Simulation summary

Crystal; Space group; Case; measured; Method; Remark; Result
Sn2In2Ag; I4mm; -; -; LDA; doubtful: it includes the strain energy of another functional's geometry; formation energy from the elements 0.06 eV atom⁻¹
Zr3CoSi3; C2/m; Ta substituting for Zr (7-fold site), 1 in 18; -; r2SCAN+SOC; -; D(E) averaged from about 0.4 eV below to about 0.4 eV above EF 0.507 states/eV per atom
ordered LiHf0.75Ti0.25RhPb; P-43m; -; -; PBEsol; -; formation energy from the elements -0.48 eV atom⁻¹
SnMo3S6Se2; P3m1; V_Mo^× (site 3 of 3), 36-atom cell, μi = μi(pure element); -; LDA; doubtful: it includes the strain energy of another functional's geometry; E_form 5.67 eV
SnV5; Cmmm; -; -; PBEsol; -; mean atomic volume 14.1 Å³/atom
Cs3BP2; C2/c; -; "a = 9.834, b = 9.674, c = 9.859 Å (on the paper's own axes); Cs3BP2 (phase not stated): density 3.548 g/cm³ (single crystal, calculated from X-ray cell)"; r2SCAN; -; "lattice parameter along the a axis 9.875 Å; unit-cell parameter b 9.733 Å; lattice parameter c 9.922 Å; ρ 3.491 g cm⁻³; mean nearest-neighbour (NN) spacing 2.615 Å; β (conventional cell) 109.8 deg"
AlHf4C2Se; P-6m2; V_Se^×, supercell of 32 atoms; -; vdW-DF-cx; -; D(E) averaged from about 0.4 eV below to about 0.4 eV above EF 0.295 states/eV per atom
CsCO3; R-3c; V_Cs^×, supercell of 40 atoms; -; PBEsol; -; "mean outward relaxation of the nearest neighbours around the defect 0.434 Å; maximum host-atom displacement Δr_max 0.959 Å"
NiTeS; -; free-standing 2D crystal; -; r2SCAN+rVV10; -; calculated HOMO-LUMO gap 0.000 eV
KGeF3; -; (100) film, about 14 Å thick (on the ordered crystal's own axes); -; HSE06; -; electron affinity χ 1.35 eV
ordered Mg0.75Zn0.25O; Imm2; V_O^× (site 1 of 3), supercell of 32 atoms; -; HSE06; -; "calculated largest energy gap near the Fermi level 2.987 eV; calculated HOMO-LUMO gap 2.987 eV"
Sn3VSSe7; Cm; free-standing 2D crystal, 2L; -; LDA; -; calculated bandgap energy 0.00 eV
Ni2PtFe2Mn (110); P4mm; 3.7 Å thick film; -; r2SCAN; "not the ground state; doubtful"; spin polarisation in the vicinity of the Fermi level -57.22 %
TiAg2MgSe4 (100); I-4; 11.8 Å thick film; -; HSE06; -; calculated direct gap Eg,dir 2.304 eV
Ti6NO2 (11-20); P-31m; 10.2 Å thick film; -; r2SCAN; -; "mean nearest-neighbour (NN) spacing 2.039 Å; film thickness measured between the outermost atomic centers 8.967 Å; shortest nearest-neighbor distance 1.964 Å"
AuCoRh2La6; R3; Pd_Rh (next to 1 Au and 6 La), 1/8 substitution; -; TM; -; D(E) averaged from about 0.4 eV below to about 0.4 eV above EF 0.900 states/eV per atom